Computed values

Crystal; Symmetry; Case; Theory; Remark; Result; observed
Cr2SeTe; Amm2; -2.25% biaxial strain in the (100) plane, other dimensions held; PBEsol; -; "N(E) within ~0.4 eV of E_F 0.719 states/eV per atom; largest on-site spin moment 2.990 μ_B; ΔE vs. the undeformed cell 8.821 meV per atom; average in-plane stress (tensile positive) -3.404 GPa"; -
LiAg3Cl2Br2; No. 99; ε_[100] = +1%, uniaxial; PBE; -; "ΔE vs. the undeformed cell 0.164 meV per atom; uniaxial stress σ (positive in tension) 0.247 GPa"; -
Pb2ZrHfO6; No. 225; -; PBEsol; doubtful; reciprocal of the direction-averaged inverse hole effective mass 0.708 m_e; -
rock-salt KCl; Fm-3m; -; PET-MAD-S 1.6 (machine-learned potential); -; mean atomic volume 31.1 Å^3/atom; volume = 31.15 Å³/atom (diffraction)
Ba2ZrTiO6; Fm-3m; -; r2SCAN; -; mean atomic volume 13.7 Å^3/atom; -
B1 yttrium monotelluride; -; -; PBE; -; mean atomic volume 29.3 Å^3/atom; volume = 28.57 Å³/atom (diffraction)
Na6SiTe; No. 187; -; PET-OMat-S (machine-learned potential); -; E_f -0.27 eV per atom; -
MnFe5Co; No. 8; +0.5% (100) biaxial strain; PBE; -; "largest Co–ligand distance in the first coordination shell 2.469 Å; out-of-plane strain ε_⊥ for the (100) orientation -0.314 %"; -
Ge2BiGa3Se8; C222; -; PBE; -; N(E) within ~0.4 eV of E_F 0.301 states/eV per atom; -
InAgZr2O6; No. 121; -; PBE; -; reciprocal of the direction-averaged inverse hole effective mass 2.337 m_e; -
ZnBi2SnO6; No. 146; +1.5% [11-20] uniaxial strain, lateral dimensions fixed; PBEsol; -; "mean nearest-neighbour (NN) spacing 2.096 Å; shortest bond length from O to its first coordination sphere 2.040 Å; largest O–ligand distance in the first coordination shell 2.520 Å"; -
GdCu10P4; No. 12; -; PBE+U; -; largest on-site spin moment 6.920 μ_B; -
filled skutterudite LaFe4P12; -; -; r2SCAN; doubtful: it includes the strain energy of another functional's geometry; E_f -0.55 eV per atom; -
HfNi5; F-43m; +3% uniaxial strain along [110]; SCAN; doubtful; magnetic moment per atom 0.27 Bohr magnetons per atom; -
PtZnSn2; No. 164; -; PBEsol+SOC; -; "N(E_F) 0.366 states/eV per atom; avg. Fermi velocity v_F 9.242 10⁵ m/s"; -
Al3As2Sb; I-4m2; -1.5% uniaxial strain along [001]; PBE; -; "reciprocal of the direction-averaged inverse hole effective mass 0.202 m_e; ΔE vs. the undeformed cell 1.159 meV per atom; uniaxial stress σ (positive in tension) -0.925 GPa"; -
palladium; -; -; r2SCAN; -; "N(E) within ~0.2 eV of E_F 2.073 states/eV per atom; avg. Fermi velocity v_F 2.919 10⁵ m/s"; -
CoCrS2Br2; -; nanosheet; PBE; doubtful; "N(E) within ~0.2 eV of E_F 0.203 states/eV per atom; spin polarisation near the Fermi level 42.66 %"; -
MgI2O6; No. 143; -0.8% (0001) biaxial strain; PET-OMAD-S+D3(BJ) (machine-learned potential); doubtful: it relaxed to a cell whose proportions differ from the given one's by over 8%; mean atomic volume 12.8 Å^3/atom; -
WMoSe2Te2; P3m1; +2.25% biaxial strain in the (0001) plane; PBE+D3(BJ); doubtful; static ε_r 16.8; -
Ag3Cu3Sn2; No. 6; -3% (001) biaxial strain; PBEsol; -; mean atomic volume 15.8 Å^3/atom; -
Ca2NiMoSb4; No. 115; at 6 GPa; PBE; -; mean atomic volume 22.4 Å^3/atom; -
W4GaAlC2; P-6m2; +1% uniaxial strain along [0001]; CHGNet 0.3.0 (machine-learned potential); -; mean atomic volume 13.4 Å^3/atom; -
Ru2CoNiSi8; No. 10; -; PBEsol; -; N(E) within ~0.4 eV of E_F 0.384 states/eV per atom; -